First-principles data

## gamma-gallium(II) selenide (space group R3m), atomically thin sheet, 3L
PBE0@PBE results
theoretical band gap: 2.6 eV
measured: GaSe (R3m): band gap 3.5 eV (film, doped, 1 layer, 77 K, Scanning tunnelling spectroscopy)

## Bi3SbSeTe5 (space group Pm), atomically thin sheet, 2L
HSE06@PBE results
theoretical band gap: 0.8 eV

## FeNi2Zn(110) surface (space group Pmmm), 8.1 Å thin film
GGA-PBE results
theoretical band gap: 0.0 eV

## Ta2O5 (space group Cmmm), (110) surface, 3.7 Å film
GGA-PBEsol results
theoretical band gap: 2.8 eV
measured: bulk Ta2O5 (phase not stated): band gap 4.0 eV (approximate)

## ZrSSe (space group P3m1)
HSE06@PBE results
theoretical band gap: 1.3 eV
measured: ZrSSe (alloy, P-3m1): band gap 1.32 eV (optical absorption)

## MnNiTe2(10-10) surface (space group P-3m1), 7.0 Å thin film
GGA-PBE results
theoretical band gap: 0.0 eV

## ordered Mg0.5Cd0.25Zn0.25O(11-20) surface (space group P3m1), 6.7 Å thin film
PBEsol+D3 results
theoretical band gap: 1.6 eV

## β-cobalt monoaluminide(110) surface, 22.2 Å thin film
GGA-PBE results
theoretical band gap: 0.0 eV
measured: bulk CoAl (Pm-3m): band gap 0 eV (metallic, no gap)